First-principles data

The (0001) surface of TiPt2Al4 in R-3m (13.8 Å film) was studied in GGA-PBEsol, where its magnetic moment per atom equals 0.06 μB per atom.

orthorhombic CsF₅KMoO in Imm2, orthorhombic was studied in rMGGAC, where its magnetic moment per atom equals 0.11 μB per atom.

The (100) surface of NaLi2CrO4 in I-42m (5.0 Å film) was studied in GGA-PBEsol, where its magnetic moment per atom equals 0.12 μB per atom.

The (101̄0) facet of trigonal LaN₂V in P3₁21, trigonal (d_slab = 11.2 Å) was studied in HSE12s, where its magnetic moment per atom equals 0.35 μB per atom.

Ca2CoTeO6 in P21/c was studied in GGA-PBEsol, where its magnetic moment per atom equals 0.30 μB per atom.

orthorhombic Co₂Cu₂MgY in Imm2, orthorhombic was studied in LAK, where its magnetic moment per atom equals 0.35 μB per atom.

Within GGA-PBEsol, the (010) surface of MoRu3Ni2 in Amm2 (4.0 Å film) is found to have a magnetic moment per atom of 0.15 μB per atom.

Within GGA-PBEsol, tetragonal Co₂DySi₂ in I4/mmm, tetragonal is found to have a magnetic moment per atom of 0.99 μB per atom.

Within r2SCAN meta-GGA, trigonal F₆MoNa₂ in P3̄1m, trigonal is found to have a magnetic moment per atom of 0.22 μB per atom.

Within HSEsol, the (101̄1) facet of rhombohedral CCr₂Pd₂ in R3̄m, rhombohedral (d_slab = 9.6 Å) is found to have a magnetic moment per atom of 1.20 μB per atom.

Within r2SCAN meta-GGA, the (010) surface of MnPt6Zn5 in Cmmm (12.0 Å film) (remark: not the ground state) is found to have a magnetic moment per atom of 0.37 μB per atom.

In experiments on NSm (Fm-3m), the net moment is 0.0175 μB/atom (roughly, with spin and orbital parts nearly cancelling). Within HSE06 hybrid DFT, cubic NSm in Fm3̄m, cubic is found to have a magnetic moment per atom of 2.50 μB per atom.

Within GGA-PBEsol, the (110) surface of HfZrRuCo in F-43m (4.5 Å film) is found to have a magnetic moment per atom of 0.00 μB per atom.

Within DFT-LDA, trigonal As₂CoO₆ in P3̄1m, trigonal (remark: not the ground state) is found to have a magnetic moment per atom of 0.33 μB per atom.

Within GGA-PBEsol, MnCoCuNi in Pmmm is found to have a magnetic moment per atom of 1.11 μB per atom.

cubic CoMn₄Ni₃ in Im3̄m, cubic was studied in rMS-RPBEl, where its magnetic moment per atom equals 2.35 μB per atom.